Cu8SbAs3 (No. 38), (010) in-plane biaxial strain of +1%
functional: PET-OMAD-S (machine-learned potential)
strain energy per atom: 1.462 meV per atom
mean in-plane stress σ_∥ (positive = tensile): 1.562 GPa

WNbS2Te2 (No. 156), ε_[11-20] = -1%, uniaxial
functional: rVV10
lattice parameter a: 3.476 Å
unit-cell edge length c: 13.36 Å
D_calc: 7.127 g/cc
mean NN distance: 2.582 Å
minimum first-shell distance around W: 2.474 Å
distance from tungsten to the furthest atom in its first coordination sphere: 2.772 Å

CdCl2-type CoCl2 (R-3m)
functional: vdW-DF-C09
computed E_gap: 0.00 eV
measured: optical gap 3.35 eV (single crystal, charge-transfer absorption edge)

Na2Sb2O3S3 (R3)
functional: GGA-PBEsol
density of states within about 0.2 eV of the Fermi energy: 0.152 states/eV per atom

Zr4S5Se3, two-dimensional (2D) nanosheet
functional: GGA-PBEsol
valence band maximum below the vacuum level: 5.92 eV

PbAlS2F (No. 123)
functional: GGA-PBEsol
C33: 198.2 GPa
C44: 53.27 GPa

YAl3O6 (No. 12)
functional: GGA-PBE
D_calc: 3.780 g/cc
mean NN distance: 1.845 Å
lattice parameter a: 10.78 Å
cell parameter along the b axis: 3.287 Å
unit-cell edge length c: 6.934 Å
lattice angle β of the conventional cell: 108.1 °

InBi (Pmmn)
functional: PET-OMat-S (machine-learned potential)
V/N: 30.4 Å³/atom
measured: InBi (P4/nmm): volume 29.88 Å³/atom (diffraction)

WMoO6 (No. 4)
functional: r²SCAN
directionally averaged hole effective mass (harmonic mean): 1.650 mₑ

SnCdO2 (P21/m)
functional: r2SCAN+D3(BJ)
m_e*: 0.40 mₑ

Fe2MnPtNi4 (Pmm2)
functional: GGA-PBEsol
remark: not the ground state
V/N: 11.5 Å³/atom

Zn4Ga2O7 (P63/mmc), +0.75% uniaxial strain along [11-20]
functional: GGA-PBEsol
m_e*: 0.17 mₑ

Na2ThN2 (No. 147), at 6 gigapascals
functional: r²SCAN
V/N: 14.8 Å³/atom

HfGe4SiN8 (No. 160)
functional: GGA-PBEsol
V/N: 10.3 Å³/atom

Ti2CN (Pmm2), -1.2% biaxial strain in the (100) plane
functional: GGA-PBE
density of states within about 0.2 eV of the Fermi energy: 0.754 states/eV per atom
average band velocity magnitude at E_F: 2.321 10⁵ m/s
strain energy per atom: 5.108 meV per atom
mean in-plane stress σ_∥ (positive = tensile): -6.783 GPa

W3Mo (No. 166), (11-20) in-plane biaxial strain of +3.6%
functional: GGA-PBE
computed E_gap: 0.00 eV

TiMg (No. 166)
functional: r2SCAN+rVV10
average band velocity magnitude at E_F: 2.742 10⁵ m/s

HgTe (P3221)
functional: PW91
m_e*: 0.42 mₑ
measured: HgTe (phase not stated): electron mass 0.03 m_e (bulk, approximate value)

In2GeSiO7 (No. 8), (001) in-plane biaxial strain of +1.5%
functional: r²SCAN
m_e*: 0.32 mₑ

calcite-type gallium borate
functional: HSE06@PBE
computed lowest direct bandgap: 6.047 eV

HfZrO4 (P-4m2)
functional: rev-vdW-DF2
ΔH_f: -3.71 eV per atom

Pb4Sn3Se7 (No. 160)
functional: r²SCAN
computed E_gap: 0.00 eV

AlB6N6As (Fmm2)
functional: DFT-LDA
computed E_gap: 0.00 eV

Co5Cu (P-6m2), +3% biaxial strain in the (0001) plane, other dimensions held
functional: GGA-PBE
mean NN distance: 2.485 Å
minimum first-shell distance around Co: 2.458 Å
distance from cobalt to the furthest atom in its first coordination sphere: 2.609 Å

Ba2TiVO6 (No. 123)
functional: DFT-LDA
density of states within about 0.2 eV of the Fermi energy: 0.264 states/eV per atom
spin polarisation in the vicinity of the Fermi level: 36.12 %
largest atomic spin magnetic moment: 0.550 Bohr magnetons

LiO3Cl (No. 11)
functional: GGA-PBEsol
computed E_gap: 5.05 eV

GaAl2N3 (No. 21), (100) in-plane biaxial strain of +2%
functional: DFT-LDA
remark: doubtful
m_e*: 0.38 mₑ

Ge2Si3O10 (No. 5), (001) in-plane biaxial strain of -0.5%
functional: PBEsol+D3
computed E_gap: 4.63 eV

HfZr3O8 (No. 121), (001) in-plane biaxial strain of +1.5%
functional: GGA-PBE
V/N: 11.8 Å³/atom

Zr2CN (R-3m), -0.5% biaxial strain in the (0001) plane
functional: GGA-PBEsol
V/N: 12.2 Å³/atom

1T-HfSe2 (P-3m1)
functional: DFT-LDA
bulk modulus B_0: 47 GPa

Li5Cl4Br (Immm), -1.2% biaxial strain in the (010) plane
functional: GGA-PBEsol
distance from bromine to the furthest atom in its first coordination sphere: 2.630 Å
strain component in the direction normal to (010): 0.816 %